Computed values

formula; symmetry; system; functional; remark; ionisation energy [eV]; experiment
3R-MoTe2; R3m; 2D sheet, 3L; rVV10; doubtful; 4.94; MoTe2 (P63/mmc): ionisation energy 4.9 eV ((0001) face, photoemission)
(100)-oriented tetragonal Zn5S4Te surface; I-4m2; 3.9 Å thin film; DFT-r2SCAN; doubtful: the cells may differ in a second way, such as a distortion that only some of them made, so their differences needn't come from the stated change; 5.14; -
hexagonal BN; P-6m2; 2D sheet, 2L; DFT (LDA); doubtful; 6.16; -
(100)-oriented monoclinic PbSbS2Br surface; C2/m; 6.8 Å thin film; DFT-PBE; -; 5.13; -
monoclinic SnSSe; C2/m; 2D sheet, 3L; optB86b-vdW; -; 6.21; -
Sb2SeTe2; -; sheet; DFT (LDA); doubtful; 5.55; -
(110)-oriented zinc-blende CdTe surface; F-43m; 9.4 Å thin film; revPBE; -; 5.22; ionisation energy 5.8 eV ((110) face)
monoclinic In3Se2S; Cm; 2D sheet, 1 monolayer; PBEsol+D3; -; 6.19; -
(010)-oriented monoclinic In6As5Sb surface; Cm; 6.5 Å thin film; DFT-PBEsol; -; 4.74; -
(11-20)-oriented trigonal Hg2SSe surface; P3m1; 6.4 Å thin film; DFT-PBE; -; 5.62; -
CrGaS2Br2; Pmm2; sheet, 1 layer; DFT-PBEsol; -; 5.83; -
(010)-oriented monoclinic ZnSiS3 surface; Cc; 22.2 Å thin film; HSE06@PBE; -; 6.68; -
(100)-oriented t-HfO2 surface; -; 3.5 Å thin film; PBE+rVV10L; -; 6.00; -
(111)-oriented vacancy-ordered double perovskite PdRb2Cl6 surface; -; 17.1 Å thin film; HSEsol; -; 7.72; -
orthorhombic Sb2Se3; Pnma; 2D sheet, 1 monolayer; PBE+D3(BJ); -; 5.17; Sb2Se3 (orthorhombic, Pbnm setting, Pnma): ionisation energy 5.13 eV ((100) face, XPS valence band edge and secondary electron cut-off)
(11-20)-oriented wurtzite AlP surface; P63mc; 9.7 Å thin film; HSE06@PBE; -; 6.27; -